Simulation summary

## Al5GaN6 (P3m1)
PET-OMAD-S (machine-learned potential) results
mean atomic volume: 10.6 Å³ per atom

## bismuth vanadium tetraoxide (P4/nbm, tetragonal), (001) biaxial strain, ε = -1%
MACE-MPA-0 (machine-learned potential) results
ΔE vs. the undeformed cell: 1.264 meV per atom
average in-plane stress (tensile positive): -1.555 GPa

## BiAlO₃ (C2/m, monoclinic)
DFT-PBE results
calculated band gap Eg: 1.44 eV

## ReO3-type aluminium trifluoride, +1.5% (111) biaxial strain, out-of-plane dimension fixed
DFT-PBEsol results
average nearest-neighbour interatomic distance: 1.822 Å
shortest Al nearest-neighbour distance: 1.822 Å
longest Al bond length in the first coordination shell: 1.822 Å

## Li₂TaSbO₆ (R3, rhombohedral), at p = 6 GPa
DFT-PBE results
mean atomic volume: 10.3 Å³ per atom

## NbSSe (P-3m1, trigonal), P-3m1 chemical order, 15% hetero-pairs
PBE+D3(BJ) results
mass density: 5.691 g/cm³
average nearest-neighbour interatomic distance: 2.527 Å
a: 3.361 Å
lattice parameter c: 24.33 Å

## Y2Pd2Pb (P4/mbm), +0.5% uniaxial strain along [001]
DFT-PBEsol results
mean atomic volume: 21.8 Å³ per atom
experiment: unstrained Y2Pd2Pb (P4/mbm): volume = 21.95 Å³/atom (diffraction)

## FePI (Pmn21)
PBEsol+U results
remark: without LO-TO splitting
top zone-centre optical mode: 374 1/cm